Calculated properties

Task: estimate the r2SCAN result for TlCr(SeO4)2 (P-3, no. 147).
Answer: mean atomic volume 15.1 Å³ per atom

Q: What does r²SCAN+rVV10 give for Rb2NaLiO2 (Ibam, no. 72)?
A: The mean atomic volume is 16.1 Å³ per atom.

Q: What does r2SCAN give for Ag3Mg2RuO6 (C2/m, no. 12)?
A: The mean atomic volume is 11.7 Å³ per atom.

Q: What does r2SCAN give for LaAgGa (Imm2, no. 44)?
A: The mean atomic volume is 23.6 Å³ per atom.

Q: What does r²SCAN+rVV10 give for C16H20Cl2NiO10 (P-1, no. 2)?
A: The mean atomic volume is 9.7 Å³ per atom.

Task: estimate the r2SCAN result for Pd8AuSn6 (R-3, no. 148).
Answer: mean atomic volume 19.3 Å³ per atom

Q: What does r²SCAN+rVV10 give for Ni3Se4 (R-3m, no. 166)?
A: The mean atomic volume is 17.2 Å³ per atom.
As measured, Ni3Se4 (C2/m) has a volume of 16.79 Å³/atom (diffraction).

Q: What does r2SCAN give for NiPt6Sb (Fmmm, no. 69)?
A: The mean atomic volume is 15.4 Å³ per atom.

Task: estimate the r²SCAN+rVV10 result for K2Ag2UTe4 (C2/m, no. 12).
Answer: mean atomic volume 31.5 Å³ per atom

Task: estimate the r2SCAN result for TaPt8 (I4/mmm).
Answer: mean atomic volume 15.4 Å³ per atom

Q: What does r2SCAN give for TiV3C (Pnma, no. 62)?
A: The mean atomic volume is 12.0 Å³ per atom.

Task: estimate the r²SCAN+rVV10 result for Tl2SnGeI6 (P4mm).
Answer: mean atomic volume 43.9 Å³ per atom

Task: estimate the r2SCAN result for K2PuF7 (C2/c).
Answer: mean atomic volume 14.9 Å³ per atom

Task: estimate the r2SCAN result for Be2SnAs3 (Cc).
Answer: mean atomic volume 20.3 Å³ per atom

Q: What does r²SCAN+rVV10 give for K3Sc3CrTe8 (R-3m, no. 166)?
A: The mean atomic volume is 32.8 Å³ per atom.

Task: estimate the r2SCAN result for Sr2Pd7ZnP3 (I-4m2, no. 119).
Answer: mean atomic volume 17.5 Å³ per atom

Task: estimate the r²SCAN+U+rVV10 result for AlMoBr7 (Pc).
Answer: mean atomic volume 33.5 Å³ per atom

Task: estimate the r2SCAN result for Hf4InSiC2 (P-6m2, no. 187).
Answer: mean atomic volume 16.5 Å³ per atom

Task: estimate the r²SCAN+rVV10 result for Li2TlReBr8 (P-1, no. 2).
Answer: mean atomic volume 28.0 Å³ per atom

Q: What does r2SCAN give for Ba2AuZn3Ga4 (P-4m2, no. 115)?
A: The mean atomic volume is 22.2 Å³ per atom.

Task: estimate the r2SCAN result for Mn2CoPd9 (P4/mmm, no. 123).
Answer: mean atomic volume 14.6 Å³ per atom

Task: estimate the r2SCAN result for Pd3InSb2 (P21/m, no. 11).
Answer: mean atomic volume 19.6 Å³ per atom

Task: estimate the r²SCAN+rVV10 result for Cs2AgYCl6 (Fm-3m, no. 225).
Answer: mean atomic volume 30.0 Å³ per atom

Q: What does r2SCAN give for SnP2O7 (P21/c, no. 14)?
A: The mean atomic volume is 13.7 Å³ per atom.
Experimentally, SnP2O7 (Pa-3) has a volume of 14.04 Å³/atom (diffraction).

Q: What does r²SCAN+rVV10 give for K2ReBr2Cl4 (C2/m, no. 12)?
A: The mean atomic volume is 27.3 Å³ per atom.

Task: estimate the r²SCAN+rVV10 result for RbAgBiCl6 (C2, no. 5).
Answer: mean atomic volume 32.0 Å³ per atom

Q: What does r2SCAN give for Ca4PdPt2 (R-3m, no. 166)?
A: The mean atomic volume is 23.9 Å³ per atom.

Task: estimate the r2SCAN result for CrMnRh4Al2 (P4/mmm, no. 123).
Answer: mean atomic volume 13.6 Å³ per atom

Task: estimate the r2SCAN result for Rb2K2RuO4 (C2/m).
Answer: mean atomic volume 20.0 Å³ per atom

Q: What does r2SCAN give for Mg4Au3Ga (P4/mmm, no. 123)?
A: The mean atomic volume is 17.8 Å³ per atom.

Task: estimate the r2SCAN result for Li3RuH7 (P42/mnm, no. 136).
Answer: mean atomic volume 7.9 Å³ per atom

Task: estimate the r²SCAN+rVV10 result for C23H27BrO4 (P1, no. 1).
Answer: mean atomic volume 9.2 Å³ per atom